First-principles data

formula	space group	case	measured	theory	remark	result
Hg3Tl2S4	C2/c	-	volume = 25.07 Å³/atom (293 K, diffraction)	PBEsol	-	volume 25.1 Å³ per atom
stolzite (lead tungsten oxide)	-	-	bulk modulus = 67 GPa	B3LYP	-	bulk modulus 66 GPa
monoclinic sodium aluminum hexafluoride	-	-	volume = 11.79 Å³/atom (295 K, diffraction)	optB88-vdW	-	volume 11.8 Å³ per atom
galaxite (manganese(II) aluminate)	-	-	-	r2SCANh	-	computed band gap 4.31 eV
potassium hexafluoroyttrate (K3YF6)	P2_1/c	-	-	rev-vdW-DF2	-	volume 18.6 Å³ per atom
uranium diboride (UB2)	P6/mmm	-	-	optB88-vdW	-	spin moment of U 0.00 μB
carbon (C)	Fd-3m	-	electronic permittivity = 5.5 (diamond)	PBEsol	-	electronic permittivity 5.87
L10 HgPt	-	-	-	vdW-DF2	-	formation energy 0.26 eV per atom
Ca12Al14O33	I-4	-	Ca12Al14O33 (I-43d): formation enthalpy = -19414 kJ/mol (298 K)	LAK	-	formation energy -3.31 eV per atom
SnGeS3	P2_1/c	-	volume = 24.47 Å³/atom (diffraction)	RPBE	it relaxed far from the starting structure	volume 35.3 Å³ per atom
Tl4Ta2S11	P-1	-	volume = 25.74 Å³/atom (diffraction)	HSE06	-	volume 28.2 Å³ per atom
σ-AlTa2	-	-	-	vdW-DF3-opt2	-	volume 16.9 Å³ per atom
C54 titanium disilicide	Fddd	-	formation enthalpy = -42.9 kcal/mol (orthorhombic)	LAK	-	formation energy -0.42 eV per atom
GdB6	Pm-3m	-	-	vdW-DF2	-	formation energy -0.47 eV per atom
chalcopyrite zinc germanium diarsenide	-	-	volume = 22.40 Å³/atom (diffraction)	r²SCAN	-	volume 22.6 Å³ per atom
zirconium(III) chloride (ZrCl3)	P6_3/mcm	-	-	vdW-DF-cx	-	net magnetic moment 0.00 μB per atom
GdK3F6	P2_1/c	-	-	BEEF-vdW	-	net magnetic moment 0.70 μB per atom
phenacite-type lithium orthomolybdate	-	-	a = 14.33, c = 9.584 Å	LAK	-	lattice constant a 14.305 Å; lattice constant c 9.532 Å
SnAu2K2S4	P-1	-	band gap = 2.75 eV (triclinic)	HSE06	it relaxed far from the starting structure	computed band gap 3.12 eV
EuWO4	I41/a	-	-	HSE06	-	volume 14.8 Å³ per atom
rock-salt silver monobromide	Fm-3m	-	bulk modulus = 40.7 GPa (298 K, adiabatic)	PBE+D3	-	bulk modulus 47 GPa
LiI	Fm-3m	-	static permittivity = 16.85	PBE0	-	static dielectric constant 21.2
MnP-type NiSi	Pnma	-	NiSi (Pnma): Young's modulus = 132 GPa (average in polycrystalline thin film)	revTPSS	-	isotropic shear modulus 83.8 GPa; isotropic Young's modulus 219 GPa; isotropic Poisson's ratio 0.309; elastic constant C11 298 GPa; elastic constant C12 192 GPa; elastic constant C13 104 GPa
γ-titanium monoaluminide	-	-	-	SCAN	-	spin moment of Ti 0.72 μB
AlB2-type yttrium diboride	-	-	-	rVV10	-	formation energy -0.53 eV per atom
demicheleite-(Br) (bismuth thiobromide)	-	-	BiSBr (Pnma): smallest direct gap = 2.03 eV (film, photothermal deflection spectroscopy)	HSEsol	-	computed least direct gap 2.75 eV
hafnium indium carbide MAX phase	-	-	a = 3.3, c = 14.73 Å (MAX phase)	optB86b-vdW	-	lattice constant a 3.307 Å; lattice constant c 14.751 Å
C14 Mn2Sc	-	-	-	HSEsol	-	formation energy -0.02 eV per atom
Hg3AsS4Br	P6_3mc	-	-	AM05	-	computed least direct gap 1.76 eV
W2BiSmO9	Pnma	with r2SCAN cell and atomic positions	-	r2SCAN0	4f levels left out	computed least direct gap 5.54 eV
Al2Gd	Fd-3m	-	bulk modulus = 80 GPa	PBE0	-	bulk modulus 83 GPa
post-perovskite calcium iridate	-	-	-	HSE06, corrected for spin-orbit coupling	-	formation energy -1.75 eV per atom